Calculated properties

* Cu2ZnSiSe4 (Pmn21), Ge substituting for Cu, 1 in 8: DFT-PBEsol (remark: doubtful) computed largest E_g near the Fermi energy 0.485 eV [measured: undoped Cu2ZnSiSe4 (orthorhombic, wurtzite-derived, Pmn21): band gap = 2.2 eV]
* LuSeO3F (P2_1/m, monoclinic), (100) facet, 8.5 Å thick film: DFT-HSE06 computed band-gap energy 5.7 eV
* Y2Pt3CuGa4 (P-4m2), neutral Cu-on-Pt antisite (5-fold site), 30-atom cell: DFT-r2SCAN average DOS within approximately ±0.4 eV of the Fermi level 0.482 states/eV per atom
* MnRh6Al5 (Cmmm, orthorhombic): HSE12s average DOS within approximately ±0.4 eV of the Fermi level 0.130 states/eV per atom, spin polarisation near the Fermi level 9.81 %, maximum site-projected spin moment 4.396 Bohr magnetons
* In5As2Sb3 (R-3m, rhombohedral), (11-20) facet, 8.2 Å thick film: HISS (remark: doubtful) average DOS within approximately ±0.2 eV of the Fermi level 0.308 states/eV per atom
* Zn2NBr (Pna2_1, orthorhombic), (100) facet, 9.3 Å thick film: DFT-HSE06 computed band-gap energy 2.8 eV [measured: bulk Zn2NBr (Pna21): band gap = 3.28 eV]
* SrZn2GeSi (I4mm, tetragonal), (100) facet, 8.7 Å thick film: DFT-r2SCAN (remark: doubtful) WF 3.4 eV
* Pt8In2P (Cmmm, orthorhombic), point defect Pb_In, 1 in every 6 substituted: DFT-PBEsol average DOS within approximately ±0.4 eV of the Fermi level 0.418 states/eV per atom